Calculated properties

| formula | symmetry | case | functional | result | measured |
|---|---|---|---|---|---|
| lutetium cobalt carbide (LuCoC2) | Amm2, No. 38 | - | optB88-vdW | Co spin magnetic moment ms 0.00 Bohr magnetons | - |
| Bi4Si3O12 | I-43d, No. 220 | - | r2SCAN+rVV10 | K0 73 GPa | - |
| AlB2-type ZrB2 | P6/mmm, No. 191 | - | vdW-DF2 | unit cell dimension a 3.189 Å; c 3.637 Å | a = 3.169, c = 3.532 Å (C32) |
| sodium titanium oxide (Na2Ti6O13) | C2/m, No. 12 | - | DFT (LDA) | theoretical band gap Eg 3.11 eV | band gap = 3.5 eV (powder) |
| CoP3 skutterudite | - | - | rVV10 | volume per atom 14.9 Å³/atom | volume = 14.33 Å³/atom (diffraction) |
| strontium gallium sulfide (SrGa2S4) | Fddd, No. 70 | - | r2SCAN0 | formation energy per atom -1.46 eV per atom | - |
| chalcopyrite ZnGeAs2 | - | - | optB88-vdW | unit cell dimension a 5.737 Å; c 11.343 Å | a = 5.672, c = 11.153 Å (chalcopyrite, 298 K) |
| rock-salt TiC | - | - | revPBE+D3 | volume per atom 9.7 Å³/atom | volume = 10.13 Å³/atom (diffraction) |
| Ga2Sn2S5 | Pna21 | - | MS2 | unit cell dimension a 12.526 Å; unit cell dimension b 6.277 Å; c 10.938 Å | a = 12.41, b = 6.22, c = 10.88 Å (diffraction, on the paper's own axes) |
| Li2B4O7 | I4_1cd, No. 110 | - | revPBE | volume per atom 10.0 Å³/atom | volume = 8.85 Å³/atom (diffraction) |
| β-brass (ZnCu) | Pm-3m, No. 221 | - | HSEsol | Debye temperature 322 K | Debye temperature = 249 K (β' (CsCl type), Debye model fit to recoilless fraction, Mössbauer recoilless fraction) |
| C15 Fe2Y | Fd-3m, No. 227 | - | DFT-r2SCAN | volume per atom 16.6 Å³/atom | - |
| NaCl-type SmS | - | 4f electrons in the valence | B3LYP | Sm spin magnetic moment ms 5.87 Bohr magnetons | - |
| europium sulfide (Eu3S4) | I-43d, No. 220 | - | r2SCAN+D3 | formation energy per atom -2.25 eV per atom | - |
| alpha-BeH2 | Ibam | - | SCAN | unit cell dimension a 4.089 Å; unit cell dimension b 8.928 Å; c 7.610 Å | a = 4.16, b = 9.082, c = 7.707 Å (diffraction, on the paper's own axes) |
| zinc-blende AlP | F-43m, No. 216 | - | LAK | TO phonon frequency at Γ 446 cm⁻¹ | zone-centre TO phonon = 439 cm⁻¹ (sphalerite, 298 K) |